Simulation summary

formula & symmetry & system & method & result & expt. \\
\hline
CaGa2Se2Te2 & Cccm, No. 66 & - & DFT-r2SCAN & volume 29 Å³/atom & - \\
HfMoWC2 & R3m, No. 160 & - & DFT-PBEsol & formation energy -0.2 eV/atom & - \\
Mo2O3 & R-3c, No. 167 & +1% uniaxial strain parallel to [11-20] & PBEsol+DMFT & largest lasting moment of a d shell in the paramagnet 0.073 μB; largest instantaneous moment of a d shell 1.628 μB; mass enhancement of the quasiparticles 1.143 & - \\
NbCo2 & Fd-3m, No. 227 & - & DFT-PBEsol & density of states within about 0.4 eV of the Fermi level 1.519 states/eV per atom & - \\
La2BiSb2 & Immm & - & PBEsol+SOC & density of states within about 0.2 eV of the Fermi level 0.575 states/eV per atom & - \\
CdZnS2 & Pmn21 & - & Stillinger-Weber (force field) & volume 22 Å³/atom & - \\
CaNi2GaSi & I4mm & - & LAK & volume 16 Å³/atom & - \\
zeta′-Au5Sn & - & - & DFT-r2SCAN & lattice constant a 5.114 Å; lattice constant c 14.62 Å; density 16.60 g/cm³; mean distance to the nearest neighbour 2.928 Å; mean distance from Au to its 12 nearest neighbours 2.963 Å & a = 5.092, c = 14.333 Å (diffraction), density = 16300 kg/m³, or 16.3 g/cm³ (ζ') \\